crystal; symmetry; expt.; theory; remark; result
AuPO3; C222_1, No. 20; -; HSE; -; calculated least direct gap 3.44 eV
CsSr(N3)Cl2; Pm, No. 6; -; HSE; -; calculated least direct gap 5.71 eV
Cs3BP2; C2/c, No. 15; -; HSE; -; calculated least direct gap 2.55 eV
LaB3O6; C2/c, No. 15; -; HSE; -; calculated least direct gap 7.40 eV
Na2HfF6; P4_2/mnm, No. 136; -; HSE; -; calculated least direct gap 9.39 eV
KSnBr3; P2_1/m, No. 11; -; HSE; -; calculated least direct gap 3.46 eV
PbSn(BF4)F3; Cc; -; r²SCAN; -; calculated least direct gap 4.81 eV
TiGeTe6; C2/m, No. 12; -; HSE; -; calculated least direct gap 0.75 eV
Be2AlTe2Cl3; C2; -; HSE; -; calculated least direct gap 4.45 eV
TlSbF6; R-3m, No. 166; -; HSE; -; calculated least direct gap 5.66 eV
TeO2; Fdd2; "TeO2 (alpha-TeO2 (paratellurite), P41212): smallest direct gap 3.79 eV (powder, diffuse reflectance spectroscopy); TeO2 (phase not stated): density 5.91 g/cm³ (one of two forms listed, form not named)"; PBE0; -; "calculated least direct gap 5.98 eV; density 5.41 g/cm³"
BeTiO3; C2/m, No. 12; -; HSE; -; calculated least direct gap 4.08 eV
orthorhombic Y2TiO5; Pnma; -; r²SCAN; -; calculated least direct gap 4.02 eV
LaSnSbO6; P312, No. 149; -; HSE; -; "calculated least direct gap 5.25 eV; density 6.17 g/cm³; energy above competing phases -14 meV/atom"
Cs2AgAuI4; Cm; -; HSE; -; "calculated least direct gap 3.33 eV; calculated band gap with spin-orbit coupling 3.07 eV"
SrBC3N3; R-3c; -; HSE; -; calculated least direct gap 2.89 eV
NaZnNb3O9; R-3, No. 148; -; HSE; -; calculated least direct gap 4.89 eV
Li2Mg2Ge2Te5; P-3m1; -; HSE; -; "calculated least direct gap 1.47 eV; calculated band gap with spin-orbit coupling 1.13 eV"
Na3NbSeS3; R3m, No. 160; -; HSE; -; calculated least direct gap 2.58 eV
NaTlSe; P4/nmm, No. 129; -; HSE; -; calculated least direct gap 1.78 eV
SrZnF4; I4_1/a, No. 88; -; HSE; -; "calculated least direct gap 7.50 eV; density 4.31 g/cm³; energy above competing phases 4 meV/atom"
KNaBeH4; P6_3, No. 173; -; HSE; -; calculated least direct gap 5.85 eV
CsBiAsF7; P1, No. 1; -; PBE0; -; "calculated least direct gap 6.47 eV; density 4.44 g/cm³"
Dy2O2Te; C2/c; -; HSE; 4f levels left out; calculated least direct gap 2.63 eV